Simulation summary

trigonal ordered In$_{0.5}$Ga$_{0.5}$P (space group P3m1, trigonal), -1% uniaxial strain along [0001] by HSE06@PBE -> calculated direct band gap 1.435 eV; vs measured: unstrained In0.5Ga0.5P (alloy, F-43m): band gap 1.85 eV (direct)
tetragonal PbZrSr$_{2}$O$_{6}$ (space group P4/mmm, tetragonal) by PET-OMat-S (machine-learned potential) -> wavenumber of the lowest-lying optical phonon at the Brillouin zone centre (negative if imaginary) -174.6 cm⁻¹
A-type Y2O3 (space group P-3m1) by PBE -> Hill shear modulus 42.89 GPa, modulus of elasticity (Hill average) 116.8 GPa, C$_{11}$ 242.3 GPa, C$_{12}$ 137.6 GPa, C$_{13}$ 92.20 GPa; vs measured: Y2O3 (Ia-3): shear modulus 69.6 GPa (ceramic, 298 K, extrapolated to zero porosity), Young's modulus 170 GPa (ceramic)
monoclinic NbAgO$_{3}$ (space group C2/m, monoclinic) by PET-OMat-S+D3(BJ) (machine-learned potential) (remark: without LO-TO splitting) -> highest phonon wavenumber at q = 0 (without LO–TO splitting) 718 cm⁻¹
rhombohedral ordered AlP$_{0.6}$Sb$_{0.4}$ (space group R3m, rhombohedral), on the lattice of Al5P3As2 by PBE+D3(BJ) (remark: doubtful: the gap is so narrow that the bands may be crossed or inverted) -> calculated direct band gap 0.721 eV
In4Ga2As3Sb3 (space group C2), +1.2% uniaxial strain along [001] by r²SCAN -> maximum first-shell bond length around gallium 2.671 Å, strain averaged over the two transverse directions -0.375 %
monoclinic Nb$_{2}$Se$_{3}$ (space group P2$_{1}$/m, monoclinic), -0.5% biaxial strain in the (001) plane by r²SCAN -> maximum first-shell bond length around niobium 3.008 Å, strain along the (001) plane normal 0.344 %
InNbP2Br2 (space group P2/m) by LDA (remark: doubtful) -> DOS within ~0.2 eV of E$_{F}$ 0.509 states/eV per atom
orthorhombic WHfO$_{5}$ (space group Pmn2$_{1}$, orthorhombic), +1% biaxial strain in the (010) plane, other dimensions held by PET-MAD-S 1.6 (machine-learned potential) -> energy difference ΔE with respect to the unstrained lattice 3.496 meV atom⁻¹, ⟨σ$_{∥}$⟩ (tension positive) 3.789 GPa
orthorhombic SbTaO$_{4}$ (space group Cmmm, orthorhombic) by SevenNet-l3i5 (machine-learned potential) -> volume per atom 14 Å³/atom; vs measured: SbTaO4 (Pnna): volume 13.37 Å³/atom (diffraction)
rutile SnO2 (space group P42/mnm), started as rutile by PBEsol -> ΔH$_{f}$ -1.8 eV per atom; vs measured: formation enthalpy -138.8 kcal/mol (rutile)
orthorhombic TlFeHo (space group Pnma, orthorhombic) by PBE -> ΔH$_{f}$ 0.1 eV per atom